Calculated properties

MgZn4O5 (R3m), at 5 GPa; rigid-ion Morse (force field); volume: 11.4 Å^3/atom
WReS4 (P-6m2), at 2 GPa; rev-vdW-DF2; volume: 17.1 Å^3/atom
BiSbO4 (Cmmm), at 12 GPa; DFT-PBE; volume: 13.7 Å^3/atom [lab value: BiSbO4 (C2/c) at ambient pressure: volume = 12.86 Å³/atom (293 K, diffraction)]
Pb5STe4 (I4/mmm), +1.5% uniaxial strain along [100]; PET-OMAD-S (machine-learned potential); volume: 32.1 Å^3/atom
In4GaBSb6 (Cm); DFT-PBEsol; volume: 30.4 Å^3/atom
CdZnGa4O8 (F-43m), +3% uniaxial strain along [001]; PET-OMAD-S (machine-learned potential); volume: 11.0 Å^3/atom
Zn2SeTe (P3m1); DFT (LDA); volume: 24.6 Å^3/atom
CdZnS2 (P3m1); DFT-PBEsol; volume: 21.9 Å^3/atom
Cd3Mg4O7 (Imm2); SevenNet-0 (machine-learned potential); volume: 14.2 Å^3/atom
YBi2 (Cmce); DFT-PBEsol; volume: 29.7 Å^3/atom
PbGe2SiO8 (P2); DFT-PBE; volume: 10.2 Å^3/atom
GaBP2 (P3m1); PET-MAD-S 1.6 (machine-learned potential); volume: 15.7 Å^3/atom
hexagonal CrSi2; DFT-r2SCAN; volume: 11.6 Å^3/atom [lab value: volume = 12.02 Å³/atom (diffraction)]
antifluorite Na2O; DFT-PBE; volume: 14.6 Å^3/atom [lab value: volume = 14.25 Å³/atom (diffraction)]
YMn6Sn6 (P6/mmm); DFT-PBE; volume: 17.8 Å^3/atom
CaF2-type NiSi2; PET-OMAD-S (machine-learned potential); volume: 13.1 Å^3/atom [lab value: volume = 13.17 Å³/atom (diffraction)]